Computed values

rhombohedral gallium(II) telluride (R3m, rhombohedral), 2D slab, 1 layer / HSE06@PBE / calculated band gap 2.12 eV [observed: GaTe (C2/m): band gap 1.67 eV (nanostructure, 4 layers, room-temperature photoluminescence peak)]
monoclinic Mg3CdH2F6 (C2/m, monoclinic) / GLLB-SC / calculated band gap 8.17 eV